Calculated properties

LiBiTi2O6 (space group #25), +1.2% uniaxial strain along [100]
functional: SevenNet-0 (machine-learned potential)
volume per atom: 14 Å³/atom

cubic LaAlO3 (space group Pm-3m)
functional: PBE+D3(BJ)
volume per atom: 11 Å³/atom
experiment: volume = 11.08 Å³/atom (diffraction)

delta-ZrH2 (space group #225)
functional: r²SCAN
volume per atom: 9 Å³/atom
experiment: ZrH2 (I4/mmm): volume = 9.09 Å³/atom (diffraction)

FePtNi6 (space group Pmm2), +1% biaxial strain in the (010) plane
functional: MACE-MPA-0 (machine-learned potential)
volume per atom: 12 Å³/atom

CdZn2Se3 (space group #156), +1% uniaxial strain along [11-20]
functional: GGA-PBE
volume per atom: 26 Å³/atom

4H-Ge (space group P63/mmc), at 6 GPa
functional: SevenNet-0 (machine-learned potential)
volume per atom: 22 Å³/atom
experiment: Ge (Fd-3m) at ambient pressure: volume = 22.64 Å³/atom (298 K, diffraction)

Sr2HfZrO6 (space group #38)
functional: GGA-PBEsol
volume per atom: 14 Å³/atom

Na2CaNI (space group #123)
functional: LAK
volume per atom: 23 Å³/atom

MoAs (space group #109), -0.5% biaxial strain in the (001) plane
functional: GGA-PBEsol
volume per atom: 16 Å³/atom

HfV2TiSi8 (space group #8), -0.5% biaxial strain in the (001) plane
functional: GGA-PBEsol
volume per atom: 14 Å³/atom

Sn2STe (space group #123)
functional: optB88-vdW
volume per atom: 31 Å³/atom

Zn3B2Ge3C2 (space group #187)
functional: PET-OMat-S (machine-learned potential)
volume per atom: 13 Å³/atom